Computed values

[vdW-DF3-opt2] orthorhombic Si3GeC4 [Amm2], pressure: 12 GPa: computed E_gap = 1.93 eV
[DFT (LDA)] Ca3GeO [Imma] (remark: doubtful: the gap is so narrow that the bands may be crossed or inverted): computed E_gap = 0.03 eV; vs expt.: optical gap = 0.8 eV (from a Tauc plot for a direct gap, at room temperature, by diffuse reflectance, on a pressed powder)